Computed values

formula; space group; system; experiment; functional; atomic volume [Å³/atom]
L12 PtNi3; Pm-3m; at 8 GPa; -; LDA; 11
B1 HfC; -; -; -; PBEsol; 12
Ta2Si; I4/mcm; biaxially strained by +2% in the (100) plane; -; r2SCAN; 16
RbNaO; P4/nmm; -; -; WC; 22
ThCr2Si2-type LaCo2P2; I4/mmm; spins alternating (001) planes; -; PBE; 16
HfTi3O8; C222; at 16 GPa; -; PET-MAD-S 1.6 (machine-learned potential); 11
TiNb; Pm-3m; -; -; PBEsol; 17
Ru2Nb3N5; R-3m; -; -; PBE; 10
CdTe; -; biaxially strained by -1.5% in the (001) plane; unstrained CdTe (F-43m): volume 34.01 Å³/atom (diffraction); LDA; 33
GaAlAs2; Pmc21; -; -; PBE+D3; 23
α-Co; -; -; volume 11.07 Å³/atom (diffraction); SevenNet-l3i5 (machine-learned potential); 11
ZnB4Ge; Pmmm; 6 GPa; -; PET-OMat-S (machine-learned potential); 9
MnFePtNi; Pmmm; -; -; LDA; 12
TaNbAsP; Pmm2; -; -; PET-OMAD-S (machine-learned potential); 16
21R-SiC; R3m; -; SiC (P3m1): volume 10.34 Å³/atom (diffraction); GFN1-xTB (tight binding); 11
TaNb2AsO10; Pm; -; -; PBEsol; 13